{"formula": "La2Ir3RhSi4", "sg": "C222", "case": "indium-for-silicon substitution (InSi) (next to 4 Ir and 1 Si), on 1 of 12 sublattice sites", "xc": "DFT (r2SCAN)", "substitution energy [eV]": 1.76}
{"formula": "Mg2CdHgSe4", "sg": "P3m1", "case": "(11-20) surface, 8.6 Å film", "xc": "DFT (PBEsol)", "ionization energy [eV]": 5.81}
{"formula": "Sc5GeSeS4", "sg": "C2/m", "xc": "DFT (r2SCAN)", "density [g/cm³]": 3.754, "mean distance to the nearest neighbour [Å]": 2.619, "lattice constant a [Å]": 11.90, "lattice constant b [Å]": 5.260, "lattice constant c [Å]": 7.518, "β of the conventional cell [°]": 108.5}
{"formula": "2H-WS2", "sg": "P63/mmc", "case": "sheet, 4 layers", "xc": "rev-vdW-DF2", "electron affinity [eV]": 4.26, "experimental value": "WS2 (R3m): electron affinity 3.62 eV (film, 1 layer, inverse photoemission with UPS)"}